Calculated properties

crystal & space group & functional & volume [Å³/atom] & observed \\
\hline
nantokite (copper(I) chloride) & - & rev-vdW-DF2 & 19.6 & volume = 19.90 Å³/atom (diffraction) \\
PbGe3Se2Te2 & C2/m, no. 12 & GGA-PBEsol & 25.4 & - \\